At the r²SCAN level, HfNi4As2 in P4_2/mnm shows an ε2^inter(0.5 eV) of 68, an ε2^inter(0.75 eV) of 54, an ε2^inter(1 eV) of 36, an ε2^inter(1.25 eV) of 25, an ε2^inter(1.5 eV) of 20 and an ε2^inter(2 eV) of 13.

At the r²SCAN level, NaAlTa(PO4)3 in R3c shows a formation energy of -2.74 eV per atom.

At the r²SCAN level, RuPd3In4 in P4/mmm shows a colour parameter L* of 75, a CIELAB a* (+ red, − green) of 6, a b* of 9 and a colour coordinate C* (CIELAB) of 11.

At the r²SCAN level, LaBiGeO5 in Pbca shows a distance to the convex hull of 0.0 meV atom⁻¹, an energy of cohesion of 5.39 eV per atom, a crystallographic density Dx of 6.69 g/cm^3 and a heat of formation with spin-orbit effects included of -2.297 eV per atom.

At the r²SCAN level, SrSc2S4 in Cmcm shows a volume per atom of 21.7 Å³ per atom. In experiments on SrSc2S4 (Pnma), the volume is 21.44 Å³/atom (diffraction).

According to r2SCAN+rVV10, Cs2Bi2PuS6 in C2/m has an absolute local spin moment on Pu including SOC of 3.82 μB.

According to r2SCAN+U, NiMoO4·H2O in C2/c has a hydrogen 1s occupation number per atom of 0.3 and a barycentre of the filled part of the H 1s band referenced to the valence band edge Ev of -7.64 eV.

At the r²SCAN level, NiRu4Ir7 in P-1 shows an average atomic basin volume of nickel from Bader analysis of 10.0 Å3, an average atomic basin volume of ruthenium from Bader analysis of 12.7 Å3 and an average atomic basin volume of iridium from Bader analysis of 14.9 Å3.

At the r²SCAN level, CoFeAlS4 in P4122 shows a distance to the convex hull of 15 meV atom⁻¹, an energy of cohesion of 4.33 eV per atom and a crystallographic density Dx of 3.85 g/cm^3.

At the r2SCAN+rVV10 level, 1T-palladium diselenide shows a real part of the relative permittivity at 633 nm of -9.2 and an ε2 at 633 nm of 31.

According to r2SCAN shifted to the HSE06 gap, Ba2(PO4)I in P2_1/c has a static refractive index n(0) of 1.76, a high-frequency dielectric constant of 3.11, a refractive index at 589 nm of 1.79, an optical birefringence (λ → ∞) of 0.027, a 589 nm birefringence of 0.030 and an Abbe number of 37.

According to r²SCAN, LaFeBN in P4/nmm has a lanthanum 5d occupation number per atom of 1.7, a centroid of the occupied La 5d PDOS (EF = 0) of -3.20 eV, a lanthanum 4f occupation number per atom of 0.2, a centroid of the occupied La 4f PDOS (EF = 0) of -2.41 eV, an iron 3d occupation number per atom of 6.7 and a centroid of the occupied Fe 3d PDOS (EF = 0) of -2.16 eV.

At the HSE06 level, CaLaON in Pbcm shows a calculated band gap Eg of 1.97 eV.

At the HSE06 level, Rb3AuCl2 in I4/mmm shows a calculated lowest direct bandgap of 3.38 eV, a calculated band gap in the presence of spin-orbit coupling of 3.31 eV and a calculated minimum direct band gap with spin-orbit coupling of 3.31 eV.

According to r²SCAN, celestine (strontium sulfate) has a sulfur 3p occupation number per atom of 1.2, a barycentre of the filled part of the S 3p band referenced to the valence band edge Ev of -5.90 eV, an oxygen 2p occupation number per atom of 4.9 and a barycentre of the filled part of the O 2p band referenced to the valence band edge Ev of -2.63 eV.

According to r²SCAN, NbNi2Zn2 in Cmmm has a real part of the relative permittivity at 633 nm of -12 and an ε2 at 633 nm of 22.